Simulation summary

Crystal & Space group & Case & Theory & Volume [Å³/atom] & measured \\
\hline
berndtite (S₂Sn) & P3̄m1, no. 164 & under uniaxial strain of -2% in the [11̄00] direction & rev-vdW-DF2 & 22.8 & - \\
CoFeSi₂Sr & I4̄m2, no. 119 & +1.5% (001) biaxial strain & HSE06 & 17.0 & - \\
Ni₂SnZr & P6₃/mmc, no. 194 & - & LDA & 15.2 & Ni2SnZr (Fm-3m): volume = 15.45 Å³/atom (diffraction) \\
ordered Ti₀.₇₅Zr₀.₂₅ & Pmm2, no. 25 & - & PBEsol & 18.2 & - \\